With r2SCAN, we obtain for CaNi5 [No. 191] a volume of 13.4 Å³ per atom.

With r²SCAN+rVV10, we obtain for Pb3MgSe4 [R-3m] a D_calc of 7.45 g cm⁻³, a decomposition energy ΔE_d (compound minus competing phases) of 37 meV atom⁻¹ and an atomization energy per atom of 3.57 eV/atom.

With r²SCAN+rVV10, against HSE06's band edges, we obtain for Pd_{Ag} in Ag3InSb2S6 [No. 146] a defect donor level below the conduction band edge of 1.78 eV, an acceptor charge transition level referenced to the VBM of 0.48 eV, a depth of the defect's deepest level from the nearer band edge of 0.48 eV, a peak position of the acceptor luminescence band of 1.41 eV and a classical energy barrier to non-radiative capture at the defect of 3.08 eV.

With r2SCAN, we obtain for Gd2Hf2O7 [Pmm2] (remark: the magnetic order is undecided) a magnetization M of 0.00 Bohr magnetons per atom.

Calculations on a (101)-oriented surface of AgBiF4 [No. 123] with r2SCAN yield an ionisation energy of 6.35 eV.

With r2SCAN, we obtain for Ni29Al5P5 [No. 47] a D_calc of 7.62 g cm⁻³, a decomposition energy ΔE_d (compound minus competing phases) of 26 meV atom⁻¹, an atomization energy per atom of 4.81 eV/atom and a DOS(E_F) of 0.40 per eV per atom.

With HSEsol, we obtain for Al2HfO5 [No. 63] a magnetization M of 0.00 Bohr magnetons per atom.

With r²SCAN+rVV10, we obtain for magnesium tin nitride (MgSnN2) [No. 115] a D_calc of 5.15 g cm⁻³, a decomposition energy ΔE_d (compound minus competing phases) of 29 meV atom⁻¹ and an atomization energy per atom of 4.24 eV/atom.

With RPA on RPBE's orbitals, for r²SCAN's lowest face, we obtain for V2Re [No. 139] a surface energy γ (RPA) of 3.48 J/m2.

Calculations on K2PtTe2 [No. 71] with the study of doping limits (r²SCAN+rVV10, against HSE06's band edges) yield a p-type Fermi-level pinning energy above the valence-band maximum of -0.88 eV and an n-type doping limit below the conduction band minimum of -0.24 eV.

With r²SCAN+rVV10, we obtain for KAc2AsTe2 [No. 164] a magnetization M of 0.00 Bohr magnetons per atom.

With r2SCAN, we obtain for Fe4CoSb4 [I4/m] a bulk elastic modulus of 64 GPa.

Calculations on Mn15O16 [Immm] with r²SCAN+U yield a G-modulus of 64 GPa and a tensile modulus of 168 GPa.

With r2SCAN, we obtain for a (001)-oriented surface of La4FeCo3Si4 [No. 111] an E_vac − E_F of 2.17 eV.

Calculations on CaBi4O9 [No. 13] with r2SCAN yield a D_calc of 8.23 g cm⁻³, a decomposition energy ΔE_d (compound minus competing phases) of 26 meV atom⁻¹ and an atomization energy per atom of 4.04 eV/atom.

With r2SCAN, we obtain for Sc3W2Si4 [No. 62] a magnetization M of 0.00 Bohr magnetons per atom.

Calculations on Li2MgGeSe4 [I-42m] with derived from HSE06, and from the study of doping limits (r²SCAN, against HSE06's band edges) yield an energy difference between the n-type and p-type doping limits of 0.84 eV.

With r2SCAN, we obtain for Heusler Co2MnSb [No. 225] a maximum local moment m_max of 3.60 μ_B, a magnetization of 1.31 T, a magnitude of the spin polarization at the Fermi level of 100 % and an E(lowest non-FM order) − E(FM) of 210 meV per magnetic atom.

With r²SCAN+rVV10, we obtain for Cs2ScCuP2 [No. 115] a bulk elastic modulus of 28 GPa.

With r2SCAN, we obtain for Ni3Pt5P3 [I41md] a calculated band gap of 0.00 eV.

With r2SCAN, we obtain for TiSi2O6 [Pbca] a bulk elastic modulus of 124 GPa.

With r²SCAN+rVV10, we obtain for neutral V_{In} in chalcopyrite silver indium ditelluride (In-rich) a defect formation enthalpy ΔH_f of 2.76 eV.

With r2SCAN, we obtain for K2NaSrCaY3Mn4O16 [No. 1] a G-modulus of 63 GPa and a tensile modulus of 160 GPa.

With HSE06, we obtain for Na3Ge3TaSi2O14 [No. 1] a calculated min. direct gap of 5.70 eV and a calculated band gap with SOC of 5.70 eV.

With r2SCAN, we obtain for fcc Fe [Fm-3m] a magnetization M of 2.81 Bohr magnetons per atom. In the lab, Fe (fcc, Fm-3m) shows a saturation moment per atom of 2.5 μB (film, metastable fcc, epitaxial, high-spin, lattice constant 3.65 A).

With r2SCAN, we obtain for cobalt monogermanide (CoGe) [No. 62] a maximum local moment m_max of 1.02 μ_B, a magnetization of 0.00 T and an E(lowest non-FM order) − E(FM) of -54.6 meV per magnetic atom.

Calculations on a (0001)-oriented surface of CsHfW2Si6N12 [No. 189] (slab: large) with learned potential, on a structure that it relaxed and DFT didn't yield an oxygen adsorption energy predicted by a machine-learning interatomic potential on a structure optimised by the potential rather than by DFT of 0.11 eV.

With the study of doping limits (r²SCAN+rVV10, against HSE06's band edges), we obtain for CsGaS2-mC16 a p-type Fermi-level pinning energy above the valence-band maximum of 0.02 eV.

With r²SCAN+rVV10, we obtain for U3ScSb5 [No. 193] a volume of 25.9 Å³ per atom. As measured, it has a volume of 25.30 Å³/atom (293 K, diffraction).

Calculations on Mg6Zn7InTe7Se7 [R3] (carriers: electrons) with HSE06 without spin-orbit coupling, at 300 K yield a HSE06 electron DOS effective mass without SOC of 0.38 m_0.

With r2SCAN, we obtain for TiV2W [No. 225] a maximum local moment m_max of 1.05 μ_B, a magnetization of 0.54 T, a magnitude of the spin polarization at the Fermi level of 42 % and an E(lowest non-FM order) − E(FM) of 23 meV per magnetic atom.

Calculations on Zr36Cd18N19 [P3m1] with r2SCAN yield a G-modulus of 72 GPa and a tensile modulus of 183 GPa.